Calculated properties

Within HSE06, Ba₂LaRuO₆ (barium lanthanum ruthenium oxide) [R3̄, rhombohedral] (biaxially strained by -0.75% in the (0001) plane) (remark: not the ground state) is found to have a largest spin moment on one atom of 1.882 μB, an energy relative to the unstrained cell of 0.999 meV/atom and a mean in-plane stress, positive in tension of -1.354 GPa. Experiment gives unstrained Ba2LaRuO6 (P-1) an ordered moment of 1.96 μB (powder, for Ru, neutron diffraction).